formula	functional	remark	ω<sub>max</sub>(Γ) [cm⁻¹]	observed
monoclinic indium tantalate	PBEsol	without LO-TO splitting	804	highest zone-centre phonon = 829 cm⁻¹ (powder, Raman scattering)